Simulation summary

CdTe (space group Pnma)
functional: PBEsol
volume: 32.4 Å³ per atom
observed: CdTe (F-43m): volume = 34.01 Å³/atom (diffraction)